- ordered Ta$_{0.5}$Nb$_{0.5}$Ru(110) surface (space group P4/mmm), 10.7 Å slab: r2SCAN+rVV10 (remark: doubtful) N(E) within ~0.2 eV of E$_{F}$ 0.901 states/eV per atom
- NbSe2Br2, Hf substituting for Nb in a sheet, 1 in 6: HSE06@PBE E$_{vac}$ − E$_{VBM}$ 5.41 eV
- 2H-GaCuO$_{2}$(10$\bar{1}$0) surface (space group P6$_{3}$/mmc), 7.9 Å slab: HSE06+D3(BJ) E$_{vac}$ − E$_{VBM}$ 5.78 eV
- ordered Ga$_{0.4}$Al$_{0.6}$As, film, in (100) orientation,, film thickness ~8 Å, {110}-oriented with respect to the parent cubic axes, Sb in place of the outermost As: DFT (PBE) average distance from each atom to its closest neighbor 2.498 Å, vertical distance between the top and bottom atoms 7.198 Å, substituent–host nearest-neighbor distance in the film 2.603 Å
- Ta$_{2}$CN (space group P3m1), O$_{\mathrm{N}}$, 11.1% O doping, -3% biaxial strain in the (0001) plane: DFT (PBE) N(E) within ~0.4 eV of E$_{F}$ 0.500 states/eV per atom
- sinoite (Si$_{2}$N$_{2}$O), (110) slab, 18.8 Å slab: DFT (PBEsol) average distance from each atom to its closest neighbor 1.662 Å, slab thickness between the outermost nuclei 17.20 Å, shortest interatomic distance d$_{min}$ 1.606 Å
- LaYO$_{3}$(010) surface (space group C2/m), 3.8 Å slab: HSE06@PBE E$_{vac}$ − E$_{VBM}$ 5.42 eV
- Ba$_{2}$LaSbO$_{6}$ (space group R$\bar{3}$), Zn$_{\mathrm{La}}$, 1-in-4 replacement: SevenNet-l3i5 (machine-learned potential) energy of substitution 6.83 eV
- TaCo3 (space group R-3m): DFT (PBEsol) lattice parameter a 5.089 Å, c lattice constant 18.50 Å, ρ 12.88 g/cc, average distance from each atom to its closest neighbor 2.457 Å, shortest interatomic distance d$_{min}$ 2.400 Å [experiment: a = 5.186, c = 18.87 Å (diffraction); TaCo3 (α, Cu3Au type, Pm-3m): density = 12.25 g/cm³ (X-ray density, metastable phase, X-ray diffraction)]
- ordered In$_{0.6}$Al$_{0.2}$Ga$_{0.2}$P (space group Cm): DFT-LDA mean atomic volume 22.7 Å^3/atom
- Li$_{2}$VO$_{3}$(010) surface (space group Cc), 8.5 Å slab: DFT (r2SCAN) E$_{vac}$ − E$_{VBM}$ 4.88 eV
- PdNiSi$_{2}$(010) surface (space group Pmc2$_{1}$), 5.8 Å slab: DFT (PBEsol) N(E) within ~0.2 eV of E$_{F}$ 0.569 states/eV per atom
- ZrO$_{2}$(100) surface (space group P4$_{2}$/nmc), 8.9 Å slab: DFT-LDA specific surface energy 1.74 J m⁻² [experiment: ZrO2 (tetragonal, P42/nmc): mean surface energy = 0.9 J/m² (nanostructure, surface enthalpy, nanocrystalline samples, area from XRD crystallite size, oxide melt solution calorimetry)]
- ordered ZnS$_{0.5}$Se$_{0.5}$ (space group P3m1): BLYP+D3 calculated bandgap 2.00 eV
- ordered Sn$_{0.375}$Ge$_{0.625}$S$_{0.5}$Se$_{0.5}$ (space group Pm): DFT-LDA (remark: doubtful: differences from other cells or methods may come from unequal k-meshes, smearings or other settings) effective mass of electrons 0.41 m0
- HfSnO$_{4}$ (space group I4$_{1}$md): DFT (PBE) calculated maximum bandgap in the neighbourhood of the Fermi energy 2.391 eV, calculated energy gap between occupied and unoccupied states 2.391 eV